According to r2SCAN, ordered NbW0.5Mo0.5(110) [P4/mmm, tetragonal] (6.8-Å-thick slab) has a DOS near EF (about ±0.2 eV) of 1.018 states/eV per atom. At the PBEsol level, the (10-11) surface of ZrMn6Ge6 [P6/mmm] (3.8 Å film) shows a DOS near EF (about ±0.2 eV) of 0.839 states/eV per atom, a spin polarization near the Fermi level of -13.49 % and a highest spin moment of any atom of 2.780 μ_B. At the PBEsol level, Li2TeF6(10-11) [P-31m, trigonal] (9.6-Å-thick slab) shows an average nearest-neighbor distance ⟨dNN⟩ of 1.922 Å, a vertical distance between the film's topmost and bottommost nuclei of 8.838 Å and a minimum interatomic distance of 1.809 Å. At the optPBE-vdW level, Y2IrGe(010) [P2_1/m, monoclinic] (8.2-Å-thick slab) (remark: doubtful: it includes the strain energy of another functional's geometry) shows a surface formation energy of 1.3 J m⁻². According to r2SCAN+SOC, Y5ZrN6(010) [C2/m, monoclinic] (15.3-Å-thick slab) has a work function φ of 2.5 eV. According to optB88-vdW, MnPt2Zn8(010) [Immm, orthorhombic] (3.5-Å-thick slab) (remark: not the ground state) has a DOS near EF (about ±0.2 eV) of 0.504 states/eV per atom and a highest spin moment of any atom of 4.264 μ_B. According to rVV10, a Sc_{Zr} center (site 3 of 3) in Zr3SSe3Te2 [P3m1, trigonal] (on 1 of 12 sublattice sites) has a ΔE_sub of -0.3 eV. According to r2SCAN+rVV10, Pt substituting for In in In2Ge2O7 [Fd-3m] (1 in 8) has a net magnetic moment of the simulation cell (spin only) of 1 μ_B and a highest spin moment of any atom of 0.548 μ_B. Experiment gives MoAs2 (C2/m) a band gap of 0 eV (a metal, no gap). At the HSE06 level, molybdenum diarsenide (MoAs2) [C2/m, monoclinic] shows a calculated energy band gap of 0.0 eV. At the PBEsol+DMFT level, HfCrAl4(001) [Pmma, orthorhombic] (19.7-Å-thick slab) shows a calculated energy band gap of 0.0 eV. According to rVV10, a neutral S-on-Se antisite (site 5 of 5) in Hf5S3Se5Te2 [P3m1] (45-atom cell) has a DOS near EF (about ±0.4 eV) of 0.251 states/eV per atom. Experiment gives Na2Fe2OSe2 (I4/mmm) an ordered moment of 3 μB (powder, for Fe, 57Fe Mössbauer hyperfine field extrapolated to 0 K). According to HSE06, Na2Fe2OSe2 [I4/mmm] has a highest spin moment of any atom of 3.450 μ_B.